DFT results

According to r2SCAN, Mo1 O5 Sr2 [Pna21] has a volume of 14 Å³ per atom.
At the r2SCAN level, Ge1 Mg1 O3 [C2/m] shows a volume of 10 Å³ per atom. In the lab, Ge1 Mg1 O3 (C2/c) shows a volume of 10.88 Å³/atom (293 K, diffraction).
At the vdW-DF-cx level, O2 Pb1 [P-3m1] shows a volume of 15 Å³ per atom. Experimentally, O2 Pb1 (P42/mnm) has a volume of 13.88 Å³/atom (diffraction).
At the PBEsol level, hexagonal ReB2 [P63/mmc] shows a volume of 9 Å³ per atom. When it is measured, the volume is 9.08 Å³/atom (diffraction).
At the r2SCAN level, AgTiVO5 [P-1] shows a volume of 12 Å³ per atom.
At the r2SCAN level, B20 Li3 Mo4 Nb3 [Immm] shows a volume of 9 Å³ per atom.
At the r2SCAN level, Co1 N4 Nb1 Sr3 [C2/c] shows a volume of 18 Å³ per atom.
At the r2SCAN+rVV10 level, Ga1 Sb1 Si2 [R-3m] shows a volume of 24 Å³ per atom.
At the r2SCAN+rVV10 level, K1 Sb1 [P21/c] shows a volume of 37 Å³ per atom. In the lab, it shows a volume of 37.39 Å³/atom (diffraction).
At the r2SCAN+rVV10 level, O4 Ru1 W1 [P21212] shows a volume of 10 Å³ per atom.
According to HSE06, NiTaO4 [I41md] has a volume of 11 Å³ per atom.
At the r2SCAN level, As2 Ba1 Ca1 Pt1 [Pmmn] shows a volume of 25 Å³ per atom.
According to r2SCAN, Mg3 Na2 Pb2 [C2/m] has a volume of 27 Å³ per atom.
At the r2SCAN+rVV10 level, Mn1 Ni1 S2 [R-3m] shows a volume of 15 Å³ per atom.
According to r2SCAN, Pb2ReO4 [Pbam] has a volume of 16 Å³ per atom.
At the r2SCAN+U level, Fe8 O24 Sc4 Sr1 V2 [P-3m1] shows a volume of 12 Å³ per atom.
At the r2SCAN level, Na2HfGeO5 [P21/c] (no spin) shows a volume of 13 Å³ per atom.
At the r2SCAN+rVV10 level, Hf1 O7 Ta2 [Pnma] shows a volume of 11 Å³ per atom.
According to r2SCAN+rVV10, CuInAlTe4 [I-4] has a volume of 31 Å³ per atom.
According to r2SCAN, Cr2 P3 V1 [Pnma] (no spin) has a volume of 12 Å³ per atom.
At the r2SCAN+rVV10 level, La1 Mn2 [P4/nmm] shows a volume of 24 Å³ per atom.
At the r2SCAN level, B1 Cr3 Fe3 P2 [P-62m] shows a volume of 11 Å³ per atom.
At the r2SCAN+rVV10 level, Ag1 Si1 Te2 [P-1] shows a volume of 31 Å³ per atom.
At the r2SCAN+rVV10 level, Be2 C1 N2 O1 [Fmm2] shows a volume of 8 Å³ per atom.
According to r2SCAN+rVV10, Ir1 Se5 W1 [P-1] has a volume of 21 Å³ per atom.
At the r2SCAN level, Be6 Cr2 Fe1 Nb4 [R-3m] shows a volume of 12 Å³ per atom.
At the r2SCAN level, Nb8 Se13 Te3 Ti2 [P3m1] shows a volume of 22 Å³ per atom.
At the r2SCAN level, Ge1 La1 Mn2 Si1 [I4mm] shows a volume of 19 Å³ per atom.
According to r2SCAN, Si1 Ti3 [Cmcm] has a volume of 16 Å³ per atom.
At the r2SCAN level, Ru2 Ti1 [Cmcm] shows a volume of 14 Å³ per atom.
According to r2SCAN, Be1 Mg1 O2 [P41212] has a volume of 9 Å³ per atom.
According to r2SCAN, Ca3ScAlSb4 [P21] has a volume of 30 Å³ per atom.